formula & symmetry & case & method & remark & result & measured \\
\hline
K2HfSi3O9·H2O & P212121 & - & r2SCAN, without spin-orbit coupling, over all directions & - & mean electron effective mass 0.53 electron masses & - \\
tetragonal Bi₂DyO₄I & P4/mmm, No. 123 & - & DFT-r2SCAN & 4f moments left out & net magnetic moment 0.00 μB per atom & - \\
Ag3Cd3Ga11Te20 & R3 & light: sun, lifetime: 1, gap: HSE06, bands: semilocal & AMSET (on r2SCAN's bands) & - & mobility of electrons in the cell 11.8 cm²/(V s); mobility of holes in the cell 21.8 cm²/(V s) & - \\
monoclinic W₃V₂O₁₄ & P2₁/c, No. 14 & - & r2SCAN+U & - & formation energy -2.21 eV per atom & - \\
coesite (silicon dioxide) & - & - & DFT-r2SCAN & - & highest vibration at Γ, without the longitudinal shift 1226 cm⁻¹; share of the strongest infrared line between 770 and 1250 cm⁻¹ in the strength of all 22 %; strength of the strongest infrared line between 770 and 1250 cm⁻¹ 568 km/mol per formula unit; strength per volume of all the infrared lines between 770 and 1250 cm⁻¹ 53.70 km/mol per Å³; strongest infrared line between 770 and 1250 cm⁻¹ 1069 cm⁻¹ & SiO2 (P42/mnm): highest zone-centre phonon = 966.2 cm⁻¹ (Raman) \\
langasite NbFe₃Ba₃Si₂O₁₄ & - & - & DFT-HSE06 & - & free path beyond which half of the heat is carried at 300 K by the Boltzmann equation in HSE06 23.6 nm; share of the heat-carrying phonons' scattering that is by four-phonon collisions at 300 K by the Boltzmann equation in HSE06 9.3 % & - \\
pyrochlore Y2Ge2O7 & Fd-3m & - & DD-r2SCANH with spin-orbit coupling & - & calculated band gap 6.39 eV & - \\
tetragonal Al₃Re₄ & I4/mmm, No. 139 & - & r2SCAN, quasi-harmonic to first order & - & mean linear thermal expansion at 300 K by r2SCAN 6.0 10⁻⁶/K; mean linear thermal expansion from 300 to 1000 K by r2SCAN 6.5 10⁻⁶/K; mean Grüneisen parameter at 300 K by r2SCAN 1.67; thermal pressure coefficient at 300 K by r2SCAN 4.39 MPa/K & - \\
rhombohedral Ga₉Cu₃₇Si₆ & R3m, No. 160 & - & DFT-r2SCAN & - & shear modulus 66 GPa; Young's modulus 172 GPa & - \\
Mn2HF3 & P42/m & - & DFT-r2SCAN & - & formation energy -2.14 eV per atom & - \\
tetragonal FeMnO₂ & P4̄m2, No. 115 & - & r2SCAN+U & - & formation energy -1.67 eV per atom & - \\
TlAuS & P42/nmc & (101) surface & DFT-r2SCAN & - & surface energy 0.24 J/m² & - \\
cubic Al₄CuBSe₈ & F4̄3m, No. 216 & - & DFT-r2SCAN & - & formation energy -0.64 eV per atom & - \\
monoclinic Ni₃Cd₂O₈ & C2/m, No. 12 & - & r2SCAN+U+rVV10 & - & net magnetic moment 0.00 μB per atom & - \\
rhombohedral WHfMgO₆ & R3, No. 146 & - & DFT-r2SCAN & - & net magnetic moment 0.00 μB per atom & - \\
In3SnSi4O14 & P2 & - & DFT-r2SCAN & - & net magnetic moment 0.00 μB per atom & - \\
In8Al & I4/mmm & - & DFT-r2SCAN & - & volume 25.3 Å³ per atom & - \\
PbPtS & P213 & - & DFT-r2SCAN & - & net magnetic moment 0.00 μB per atom & - \\
V2Mo3O14 & P3 & - & DFT-r2SCAN & - & electronic permittivity by r2SCAN 5.07 & - \\
tetragonal ordered BeSe₀.₅S₀.₅ & P4̄m2, No. 115 & - & DFT-HSE06 & - & calculated band gap 3.39 eV & - \\
monoclinic NaSbS₂ (sodium antimony disulfide) & C2/c, No. 15 & - & r2SCAN+rVV10 & - & net magnetic moment 0.00 μB per atom & - \\
cubic AlBe₄Cu & F4̄3m, No. 216 & - & DFT-PBEsol & - & phonon-limited resistivity at 300 K along the best direction 9.81 μΩ cm; ratio of the highest to the lowest resistivity by direction 1.00; phonon-limited resistivity at 77 K by Ziman's formula 0.63 μΩ cm; rise of the phonon-limited resistivity with temperature at 300 K 0.494 % per K; Drude lifetime of the electrons at 300 K 25.2 fs; plasma energy in PBEsol 4.45 eV & - \\
YAl3Ge3 & R-3 & (0001) surface & DFT-r2SCAN & - & surface energy 0.91 J/m² & - \\
orthorhombic MoAu₂O₄ & C222, No. 21 & - & r2SCAN+rVV10 & - & volume 15.5 Å³ per atom & - \\
monoclinic PdFeNaO₄ & P2/m, No. 10 & temperature: 300 & r2SCAN+U & - & share of the heat-carrying phonons' scattering that is by four-phonon collisions at 300 K by the Boltzmann equation in r2SCAN+U 8.6 %; free path beyond which half of the heat is carried at 300 K by the Boltzmann equation in r2SCAN+U 31.6 nm & - \\
rhombohedral ZnLaO & R3̄m, No. 166 & - & DFT-r2SCAN & - & net magnetic moment 0.00 μB per atom & - \\
Ge31Si & P3m1 & - & DFT-r2SCAN & - & net magnetic moment 0.00 μB per atom & - \\
monoclinic Gd₂Si₂O₇ (gadolinium pyrosilicate) & P2₁/c, No. 14 & - & DFT-HSE06 & - & calculated least direct gap 6.43 eV & - \\
K5Ba3O3 & P4/nmm & - & DFT-r2SCAN & - & volume 47.3 Å³ per atom & - \\
orthorhombic AuBiO₃ & Pbcm, No. 57 & - & a fit to the RPA's screening (on r2SCAN's bands) & - & inverse range of the screening 1.33 Å⁻¹ & - \\
rhombohedral AlZn₃ & R3̄m, No. 166 & - & DFT-r2SCAN & - & density 6.31 g/cm³; energy above competing phases 18 meV/atom; cohesive energy 1.98 eV/atom; states at Fermi level 0.26 per eV per atom & - \\
orthorhombic In₆Cu₂O₅Br₅ & Pmmn, No. 59 & - & DFT-r2SCAN & - & formation energy -1.20 eV per atom & - \\